First-principles data

silicon(IV) selenide (space group C2), -2% (001) biaxial strain by GGA-PBEsol => maximum first-shell bond length around silicon 2.316 Å, (001) out-of-plane strain 0.879 %
In₂ScAlO₆ (space group P4/mmm), cell parameters taken from La₂ScAlO₆ by HSE => computed energy band gap 0.00 eV
WMo₃Se₄Te₄ (space group Imm2), +1.5% (010) biaxial strain by rVV10 => cell volume per atom 24.5 Å3/atom
Pt₂NiAg₂Cu₇ (space group Pmmm), -1.2% (001) biaxial strain by SevenNet-0 (machine-learned potential) => cell volume per atom 13.2 Å3/atom
ordered GeS₀.₅Te₀.₅ (space group P4/mmm) by GGA-PBE => ρ_calc 5.284 g/cm³, average nearest-neighbor distance ⟨dNN⟩ 2.883 Å, unit-cell parameter a 4.077 Å, cell parameter along the c axis 5.766 Å, mean bond length between the Ge site and its 6 nearest neighbours 2.883 Å
Ir₂GaPb (space group P-6m2) by GGA-PBE => ⟨vF⟩ 4.090 10⁵ m/s
MgNd₁₀FeSb₄ (space group I422) by GGA-PBE => cell volume per atom 29.9 Å3/atom
Ag5CuSn2 (space group Pm), +3% uniaxial strain along [100] by SevenNet-0 (machine-learned potential) => energy relative to the unstrained structure 1.471 meV per atom, tension-positive uniaxial stress 0.803 GPa
Pb₄SSe₂Te (space group R3m), +1% (0001) biaxial strain by LAK => computed lowest direct bandgap 1.132 eV
HgZn₂SeTe₂ (space group P3m1), +1.5% (10-10) biaxial strain by GGA-PBEsol => frequency of the lowest Γ-point optical mode (negative values denote imaginary frequencies) 27.64 cm^-1
scandium orthoaluminate (space group R3c) by GW (G0W0@PBE) => computed lowest direct bandgap 7.513 eV
HfTe₂I₂, 2D sheet by HSE06@PBE => EA 3.78 eV
VZr (space group Pm-3m), [001] axis strained by +2.4%, remaining dimensions unchanged by GGA-PBE => net spin moment 0.00 μB per atom
In₄AlP₂Sb₃ (space group Imm2), -0.5% (001) biaxial strain by r²SCAN => energy relative to the unstrained structure 0.364 meV per atom, average in-plane normal stress (+ tensile, − compressive) -0.390 GPa
HfNb2VO8 (space group Cmmm), +1.6% uniaxial strain along [001] by SevenNet-l3i5 (machine-learned potential) => cell volume per atom 12.3 Å3/atom
AlBN₂ (space group Pmm2), under an applied pressure of 4.5 GPa by r2SCAN+D3(BJ) => maximum first-shell bond length around boron 1.541 Å, ΔV/V -9.595 %
lithium zinc orthophosphate (space group I-4), under uniaxial strain of -1% in the [001] direction by GGA-PBEsol => ⟨ε⊥⟩ 0.442 %
InAl₂BP₄ (space group P3m1) by PET-OMat-S (machine-learned potential) => enthalpy of formation -0.21 eV atom⁻¹
Hg₃ZnCdSeTe₄ (space group Cm), +1.6% (010) biaxial strain by GGA-PBE => cell volume per atom 34.5 Å3/atom
thortveitite-type indium digermanate (space group C2/m), under uniaxial strain of +0.5% in the [001] direction by PET-OMat-S (machine-learned potential) => energy relative to the unstrained structure 0.128 meV per atom, tension-positive uniaxial stress 0.628 GPa
GdCo₁₂Cu (space group Fm-3c) by PBE+U => maximum spin magnetic moment on a single atom 7.010 μB
MgCd₂HgS₄ (space group Cm) by MACE-MPA-0+D3(BJ) (machine-learned potential) => enthalpy of formation -0.76 eV atom⁻¹
LiPdIn₂ (space group Fm-3m) by PET-OMat-S (machine-learned potential) => arithmetic mean of the Voigt and Reuss shear moduli 24.95 GPa, E_Hill 66.54 GPa, C11 79.21 GPa, C12 60.39 GPa, C44 46.76 GPa, Poisson's ratio (Voigt–Reuss–Hill average) 0.334
diantimony tritelluride (space group R-3m), +2% (0001) biaxial strain by PBE+D3(BJ) => cell volume per atom 32.0 Å3/atom; vs lab value: unstrained Sb2Te3 (R-3m): volume 31.97 Å³/atom (302 K, diffraction)
HgCd₃S₂Te₂ (space group P3m1) by Stillinger-Weber (force field) => frequency of the lowest Γ-point optical mode (negative values denote imaginary frequencies) 36.47 cm^-1
Al₅GaN₆ (space group P31m), under uniaxial strain of -4.5% in the [0001] direction by HSE06@PBE => computed energy band gap 5.03 eV
AgCu4As3S4 (space group Pm), -0.75% biaxial strain in the (001) plane by GGA-PBE => unit-cell parameter a 5.432 Å, b lattice parameter 3.854 Å, cell parameter along the c axis 11.55 Å, ρ_calc 4.930 g/cm³, average nearest-neighbor distance ⟨dNN⟩ 2.282 Å, shortest bond length from Ag to its first coordination sphere 2.443 Å
WMo3S8 (space group P-6m2), +1% biaxial strain in the (0001) plane, other dimensions held by PBE+D3(BJ) => hole effective mass mh* harmonically averaged over directions 0.681 mₑ, energy relative to the unstrained structure 2.845 meV per atom, average in-plane normal stress (+ tensile, − compressive) 2.810 GPa
HgZnSSe (space group R3m), under an applied pressure of 1 GPa by SevenNet-l3i5+D3(BJ) (machine-learned potential) => frequency of the lowest Γ-point optical mode (negative values denote imaginary frequencies) 30.80 cm^-1
fluorite-type CoSi2 (space group Fm-3m) by GGA-PBEsol => density of states N(E) averaged over approximately EF ± 0.2 eV 0.354 states/eV per atom, ⟨vF⟩ 7.339 10⁵ m/s
PtIr3GeSi3 (space group Pm) by LDA => cell volume per atom 14.5 Å3/atom
TaNbVN₃ (space group P3m1), +2.4% (0001) biaxial strain by GGA-PBE (remark: doubtful) => density of states N(E) averaged over approximately EF ± 0.2 eV 0.148 states/eV per atom